Calculated properties

ordered Ge0.0625Si0.9375F4(111) surface in P-43m by r2SCAN+rVV10 -> γ_surf 0.13 J m-2
ordered CdTe0.8S0.2(11-26) surface in R3m by r2SCAN meta-GGA -> γ_surf 0.39 J m-2
WCaO4 in I41/a by HSE06 hybrid DFT -> theoretical minimum direct band gap 5.83 eV, theoretical E_g (with SOC) 5.79 eV, density ρ 6.05 g/cm³, signed distance to the hull of all other phases (positive above) -115 meV per atom [observed: density = 6060 kg/m³]
ordered W0.6875Mo0.3125 in Pm, P interstitial defect (P_i) by r2SCAN meta-GGA -> interstitial phosphorus binding energy -4.63 eV, excess volume of the cell with one added P atom over the pristine cell 18.8 Å3, P-induced change in net cell magnetic moment (one atom added) 0.00 μB
Mg6LaGe2(102) surface in P4/mmm by r2SCAN meta-GGA -> γ_surf 0.84 J m-2
NiSc2Ge in P21/m by r2SCAN+rVV10 -> volume 17.8 Å^3/atom
ZrY8N6 in R-3 by r2SCAN+rVV10 -> volume 17.8 Å^3/atom
LuKTe2 in R-3m by r2SCAN+rVV10 -> modulus of elasticity in shear 22 GPa, Young's modulus 54 GPa
Co4Fe(310) surface in I4/m by r2SCAN meta-GGA -> γ_surf 2.51 J m-2
Mn5Si3-type Y5Si3 by r2SCAN meta-GGA -> density ρ 4.43 g/cm³, signed distance to the hull of all other phases (positive above) -56 meV per atom, energy of cohesion 5.12 eV/atom, total density of states (TDOS) at E_F 0.51 per eV per atom [observed: density = 4.514 g/cm³ (X-ray)]
BiGaTeO6 in P312, (11-22) surface by r2SCAN+rVV10 -> γ_surf 1.11 J m-2
Mg3AgO4(100) surface in Pm-3m by r2SCAN meta-GGA -> γ_surf 0.67 J m-2
Ti3Si2(201) surface in P4/mbm by r2SCAN meta-GGA -> γ_surf 2.16 J m-2
In3BiTe2(211) surface in I4/mmm by r2SCAN+rVV10 -> γ_surf 0.51 J m-2
GdO2H2Cl in P21/m by r2SCAN meta-GGA -> net magnetic moment μ 0.00 μ_B/atom
Sc2MgO in R-3m, (10-17) surface by r2SCAN meta-GGA -> work function φ 3.19 eV
NiMg3O4 in Pm-3m by the spin-polarised Bethe-Salpeter equation (on G0W0's levels from HSE06) -> lowest ligand-field (d→d) transition energy in the Bethe-Salpeter approach 1.19 eV
high-temperature hexagonal Al2BaO4 by DD-RSH-CAM with spin-orbit coupling -> theoretical electronic band gap 7.81 eV [observed: Al2BaO4 (P63): optical gap = 6.5 eV (roughly, at 10 K, by ultraviolet excitation spectroscopy, on a powder)]
ErNa3Br6 in P21/c by r2SCAN+rVV10 -> density ρ 4.20 g/cm³, signed distance to the hull of all other phases (positive above) 7 meV per atom
Mg16Sr3(21-31) surface in P63/mmc by r2SCAN meta-GGA -> γ_surf 0.76 J m-2
ZnCaSi3O8 in P-1 by derived from the study of a defect (r2SCAN, against HSE06's band edges), and from the study of self-trapping (r2SCAN, with the carrier's self-interaction removed) -> energy cost of replacing a hole with a proton -1.24 eV
wolframite-type TaScO4, neutral O vacancy defect (Vac_O) by r2SCAN meta-GGA -> vacancy-induced change in total magnetic moment 0.00 μB
AgZnGaSe3 in Cm by DD-r2SCANH with spin-orbit coupling -> smallest vertical gap relative to the band gap E_g, both from DD-r2SCANH 0.02 eV
W23FeN48 in C222 by r2SCAN meta-GGA -> net magnetic moment μ 0.00 μ_B/atom